Simulation summary

CsAuO (space group I4/mmm); HSE06+D3; volume 25.6 Å³/atom; vs expt.: volume 26.54 Å³/atom (diffraction)
NiV2S4 (space group C2/m); r2SCAN meta-GGA; net moment 0.29 μB/atom
HfAuGa (space group F$\bar{4}$3m); GGA-PBE; theoretical least direct gap 0.85 eV
LuCd$_{2}$NbO$_{6}$ (space group R3); r2SCAN meta-GGA; electronic permittivity by r2SCAN 4.63
La$_{3}$Ni$_{2}$Pd$_{2}$Zn$_{4}$ (space group Immm), treated as non-magnetic; r2SCAN meta-GGA; shear modulus 16 GPa; Young's modulus 45 GPa
LaOsP (space group P2$_{1}$3); GGA-PBE; theoretical band gap 0.00 eV
LuTaO4 (space group P21); HSE06 hybrid DFT; theoretical band gap 4.92 eV
Y$_{2}$Ir$_{3}$Ga$_{3}$ (space group Im$\bar{3}$m), treated as non-magnetic; r2SCAN meta-GGA; bulk modulus 99 GPa
Ca$_{3}$CdCr$_{8}$O$_{16}$ (space group P$\bar{4}$m2); r²SCAN+U; density 4.60 g/cm³; energy above competing phases 48 meV/atom
PaMoBe$_{4}$ (space group P$\bar{6}$m2); rev-vdW-DF2; volume 12.5 Å³/atom
orthoferrite SmFeO3 (space group Pnma); HSE06 hybrid DFT; density 7.27 g/cm³; energy above competing phases -5 meV/atom; vs expt.: density 7.257 g/cm³ (perovskite, from unit-cell volume)
NaSi$_{2}$BO$_{6}$ (space group P$\bar{1}$); r2SCAN meta-GGA; volume 8.7 Å³/atom
KMg$_{2}$Mn$_{2}$As$_{3}$ (space group P4mm); r2SCAN meta-GGA; largest atomic moment 4.06 μB; magnetisation 0.00 T; lead of parallel spins over the best other order -350 meV per magnetic atom
Lu$_{3}$Ta$_{2}$N$_{6}$ (space group I4/mmm); r2SCAN meta-GGA; bulk modulus 203 GPa
CrSnO$_{4}$ (space group I4$_{1}$md); r²SCAN+U; theoretical least direct gap 0.21 eV
Pd$_{5}$In$_{4}$ (space group P4/m); r2SCAN meta-GGA; energy of formation -0.47 eV/atom
Fe5V3O12 (space group R3); r²SCAN+U; density 5.11 g/cm³; energy above competing phases 4 meV/atom
RbMnO2 (space group Pnma); r2SCAN meta-GGA; net moment 1.00 μB/atom
KNiCrF$_{6}$ (space group F$\bar{4}$3m); r²SCAN+U+rVV10 fit to orders, Monte Carlo; Curie temperature by the fit to orders 103 K
CsNi$_{2}$F$_{6}$ (space group Imma); r²SCAN+U; volume 14.9 Å³/atom
Rb$_{4}$Fe$_{10}$O$_{17}$ (space group P1), transition: Curie; r²SCAN linear response; mean-field Curie temperature by linear response 1482 K; Curie-Weiss temperature by linear response -1429 K; magnon bandwidth by linear response 208 meV; spin-wave stiffness by linear response 1261 meV Å²
orthorhombic BaF$_{2}$; r²SCAN0; net moment 0.00 μB/atom
LiTiMnH$_{6}$ (space group F$\bar{4}$3m); GGA-PBEsol; density 3.51 g/cm³
Fe$_{4}$NiP (space group Cmmm); r2SCAN meta-GGA; net moment 1.81 μB/atom
ZrSnSe3 (space group Pnma); r²SCAN+rVV10; net moment 0.00 μB/atom
Hg3S2I2 (space group R-3m); r2SCAN meta-GGA; energy of formation -0.28 eV/atom
K$_{2}$PtH$_{3}$ (space group Cmmm); HSE06 hybrid DFT; theoretical least direct gap 1.81 eV
LuBO$_{3}$ (space group Cmc2$_{1}$); r²SCANh; theoretical least direct gap 4.57 eV; density 7.83 g/cm³; energy above competing phases 193 meV/atom; vs expt.: LuBO3 (phase not stated): density 6.9 g/cm³
Li$_{2}$TiSe$_{2}$ (space group P$\bar{3}$m1); HSE06 hybrid DFT; theoretical least direct gap 2.41 eV
YbAl$_{2}$Ge$_{2}$ (space group P$\bar{3}$m1); r2SCAN meta-GGA; density 5.94 g/cm³; energy above competing phases -97 meV/atom; cohesive energy 3.89 eV/atom; states at Fermi level 0.35 per eV per atom
PbF$_{2}$ (space group P4$_{1}$2$_{1}$2); GGA-PBE; energy of formation -2.33 eV/atom; vs expt.: PbF2 (phase not stated): formation enthalpy -159 kcal/mol (298 K)
Sr$_{2}$TaO$_{3}$(BO$_{3}$) (space group P2$_{1}$/m); r2SCAN meta-GGA; volume 13.9 Å³/atom